Computed values

crystal  space group  theory  volume [Å³ per atom]  lab value
LiNa5  P-3m1  PET-MAD-S 1.6 (machine-learned potential)  35.3  -
Cu6ZnBi  P-6m2  r2SCAN  13.9  -
ordered Sn0.5Ge0.5Se  Pmc2_1  rVV10  27.0  -
AlInSe3  R32  PBE  23.8  -
Sn2NiAg5  Pmm2  PET-OMat-S (machine-learned potential)  18.3  -
MnTa  Cmmm  PBE  14.7  -
cubic strontium fluoride  Fm-3m  PW91  16.7  volume 16.26 Å³/atom (diffraction)
BiInSb2Se2Te4  Pm  PET-MAD-S 1.6+D3(BJ) (machine-learned potential)  31.0  -
Sn2ZrHfSe8  C2  PBEsol  30.1  -
zinc-blende AlAs  F-43m  LAK  23.5  volume 22.67 Å³/atom (diffraction)
SnPbSe2Te  R3m  r2SCAN+rVV10  29.2  -
Li4SiGe3O10  P1  LDA  11.8  -
KSbS2  C2/c  MACE-MPA-0 (machine-learned potential)  31.3  -
Au3Pt3W2  P4mm  EAM (force field)  16.8  -
ordered AlP0.25As0.75  Cm  PET-OMat-S+D3(BJ) (machine-learned potential)  22.1  -
Al3Ag  Pm-3m  PBE  16.9  -